B2 RuHf in Pm-3m by revPBE → K0 195 GPa
GaInSb2 in P3m1 by revPBE → K0 37 GPa
Ba₃GeSe₄ in P4/mmm by PET-OMAD-S (machine-learned potential) → K0 42 GPa
Mg4CaO5 in Immm by DFT-LDA → K0 160 GPa
ScPd₃ in Pm3̄m, lattice parameters set to LaPd₃ values by DFT (PBE) → K0 58 GPa
rock-salt ScS in Fm-3m by PET-OMat-S (machine-learned potential) → K0 97 GPa
cubic perovskite SrSnO₃ by MACE-MPA-0 (machine-learned potential) → K0 140 GPa
WMoN2 in Pmma by SevenNet-l3i5 (machine-learned potential) → K0 348 GPa
Na₄BaS₂Br₂ in P4/mmm by PET-MAD-S 1.6 (machine-learned potential) (remark: doubtful: the cell is unstable against strain in DFT) → K0 21 GPa
MoRu₂Al in Fm3̄m, lattice parameters set to NbRu₂Al values by DFT (PBEsol) → K0 227 GPa
RuCoNi2Si8 in Cm by SevenNet-0 (machine-learned potential) → K0 148 GPa
ZnS in P63/mmc by DFT-LDA → K0 109 GPa; vs measured: ZnS (zincblende, F-43m): bulk modulus = 76 GPa
YCu₂Lu in Fm3̄m by DFT (PBEsol) → K0 83 GPa
zinc-blende GaP in F4̄3m by SevenNet-l3i5 (machine-learned potential) → K0 73 GPa; vs measured: bulk modulus = 89 GPa (cubic)
Cd₃ZnSe₂Te₂ in P3m1 by DFT (r2SCAN) → K0 46 GPa
CdCo₃O₄ in P3m1 by PET-OMat-S (machine-learned potential) (remark: not the ground state) → K0 113 GPa
Y₂TeO₆ in R3̄ by MACE-MPA-0 (machine-learned potential) → K0 21 GPa
NiPdGe in P6̄2m by SevenNet-l3i5 (machine-learned potential) → K0 154 GPa
Nb in Im3̄m by GFN1-xTB (tight binding) → K0 99 GPa; vs measured: bulk modulus = 170.2 GPa (bcc)
Ga3P2As in Imm2 by DFT (r2SCAN) → K0 82 GPa
Zn₂NCl in P3m1 by PET-MAD-S 1.6+D3(BJ) (machine-learned potential) → K0 59 GPa
TiWCo₆ in P6̄m2 by PET-OMat-S (machine-learned potential) → K0 219 GPa
RuCuAl in F4̄3m by DFT (PBE) (remark: doubtful) → K0 144 GPa
Ti in Fm3̄m by DFT (r2SCAN) → K0 114 GPa; vs measured: Ti (α (hcp), P63/mmc): bulk modulus = 108.4 GPa (293 K)
Co₂CuAl in P3m1 by PET-OMat-S (machine-learned potential) → K0 146 GPa
InAlSe3 in R32 by SevenNet-l3i5 (machine-learned potential) → K0 65 GPa
MgHfTa₂O₈ in P2 by MACE-MPA-0 (machine-learned potential) → K0 158 GPa
ZrPtGe in F4̄3m by DFT-LDA → K0 169 GPa
PtNi₅Al₂ in R3̄m by EAM (force field) → K0 142 GPa
LiYF₄ in R3̄m by DFT (PBE) → K0 50 GPa; vs measured: LiYF4 (I41/a): bulk modulus = 81 GPa (Voigt average of ultrasonic elastic constants)
RuCoGa₂ in Fm3̄m by PET-OMAD-S (machine-learned potential) → K0 198 GPa
cubic PbHfO₃ by PET-OMat-S (machine-learned potential) → K0 166 GPa; vs measured: PbHfO3 (orthorhombic perovskite, Pbam): bulk modulus = 142 GPa